Q: What does r²SCAN+rVV10 give for Ba1 Hg1 Se2 (space group No. 62)?
A: The magnetic moment is 0.00 μ_B/atom.

Task: estimate the r2SCAN result for Cu2 F11 Tl7 (space group No. 38).
Answer: heat of formation -1.85 eV per atom

Task: estimate the r2SCAN result for B1 Be1 Ni2 W2 (space group No. 31).
Answer: magnetic moment 0.00 μ_B/atom

Task: estimate the r2SCAN result for Ge1 Ni2 Sc2 (space group No. 139).
Answer: volume 16.8 Å³/atom

Task: estimate the r²SCAN+U result for K2 Mo4 O11 (space group No. 9).
Answer: heat of formation -2.01 eV per atom

Q: What does PBE give for BiVO4 (space group Ama2)?
A: The calculated bandgap is 2.70 eV.

Task: estimate the PBE result for Cs2HgPdCl6 (space group I4/mmm).
Answer: magnetic moment 0.00 μ_B/atom

Task: estimate the r2SCAN result for Al3 Hf1 Ti5 (space group No. 187).
Answer: heat of formation -0.34 eV per atom

Task: estimate the r2SCAN result for Li1 O6 Ti2 V2 (space group No. 12).
Answer: maximum local magnetic moment 1.81 Bohr magnetons, μ0M 0.00 T and energy gain of the FM state over the most stable alternative spin configuration -180 meV per magnetic atom

Q: What does HSE06 give for V3O5 (trivanadium pentoxide) (space group No. 13)?
A: The volume is 10.2 Å³/atom.
Measurements on V3O5 (P2/c) find a volume of 10.24 Å³/atom (diffraction).

Task: estimate the HSE06 result for Li2SrCaF6 (space group R3).
Answer: magnetic moment 0.00 μ_B/atom

Q: What does r2SCAN give for Cd2 Tl1 Zr1 (110) (space group No. 123)?
A: The surface energy γ is 1.20 J m⁻².

Q: What does r²SCAN+U give for perovskite iron(II) titanate?
A: The heat of formation is -2.52 eV per atom.
When FeTiO3 (R-3) is measured, the formation enthalpy is -295.55 kcal/mol (298 K).

Q: What does PBE give for Pt2 Sn3 (space group No. 194)?
A: The G is 30.2 GPa and the Young's modulus (Y) is 83 GPa.

Task: estimate the r2SCAN result for Lu2 Pb1 Pd2 (space group No. 127).
Answer: bulk modulus B 97 GPa

Task: estimate the r2SCAN result for Ga1 Pd1 (space group No. 221).
Answer: magnetic moment 0.00 μ_B/atom

Q: What does r2SCAN give for Cu2 Mg1 Ti1 (space group No. 129)?
A: The ρ is 5.62 g cm⁻³, the energy above the convex hull of competing phases is 49 meV atom⁻¹, the cohesive energy (E_coh) is 3.62 eV per atom and the Fermi-level density of states is 0.37 per eV per atom.

Task: estimate the r2SCAN result for Fe5 O9 Pb2 (space group No. 164).
Answer: maximum local magnetic moment 3.67 Bohr magnetons, μ0M 0.00 T, unsigned degree of spin polarisation at EF 0.0 % and energy gain of the FM state over the most stable alternative spin configuration -198 meV per magnetic atom

Q: What does r2SCAN give for Fe8 Pt1 (space group No. 148)?
A: The heat of formation is -0.12 eV per atom.

Task: estimate the HSE06 result for Cl6 Cu2 Ti1 (space group No. 148).
Answer: calculated bandgap 1.89 eV

Q: What does PBE give for ZrSi4C5 (space group R3m)?
A: The volume is 11.2 Å³/atom.

Task: estimate the r2SCAN result for LiClO4 (lithium perchlorate) (space group No. 63).
Answer: high-frequency dielectric constant ε∞ 2.35, frequency of the lowest Γ-point optical mode 97 cm⁻¹ and wavenumber of the highest vibrational mode at the Brillouin zone center with TO–LO splitting 1234 cm⁻¹

Q: What does r2SCAN give for Yb3Mg3Al2Sn (space group P-62m)?
A: The bulk modulus B is 46 GPa.

Task: estimate the r2SCAN result for LiCr2F6 (space group C2/c).
Answer: ρ 3.77 g cm⁻³, energy above the convex hull of competing phases 16 meV atom⁻¹ and cohesive energy (E_coh) 4.53 eV per atom

Task: estimate the HSE06 result for Lu2 Sr1 Te4 (space group No. 12).
Answer: calculated minimum direct band gap 1.82 eV

Q: What does r2SCAN give for Cs4 O4 Rh1 (space group No. 87)?
A: The mass loss as O2 in the first decomposition step is 4.6 %.

Task: estimate the PBE result for La4Al5Si3H4 (space group Pmm2).
Answer: ρ 4.57 g cm⁻³, energy above the convex hull of competing phases 29 meV atom⁻¹, cohesive energy (E_coh) 4.06 eV per atom and Fermi-level density of states 0.47 per eV per atom

Q: What does r2SCAN give for Sr2La2Fe4O11 (space group P4/mmm)?
A: The calculated bandgap is 1.12 eV.

Task: estimate the r²SCAN+U result for Rh2O3(II)-type ferric oxide (space group No. 60).
Answer: volume 9.9 Å³/atom
In experiments on Fe2O3 (R-3c), the volume is 10.06 Å³/atom (diffraction).

Q: What does r²SCAN+U give for H1 Ni3 O4 (space group No. 12)?
A: The ρ is 5.58 g cm⁻³.

Task: estimate the PBE result for Fe1 Ga12 Y4 (space group No. 229).
Answer: maximum local magnetic moment 1.54 Bohr magnetons, μ0M 0.05 T, unsigned degree of spin polarisation at EF 33 % and energy gain of the FM state over the most stable alternative spin configuration 22 meV per magnetic atom

Q: What does r2SCAN give for Au2 Mg1 Sn3 (space group No. 224)?
A: The ρ is 9.04 g cm⁻³, the energy above the convex hull of competing phases is 39 meV atom⁻¹, the cohesive energy (E_coh) is 3.30 eV per atom and the Fermi-level density of states is 0.36 per eV per atom.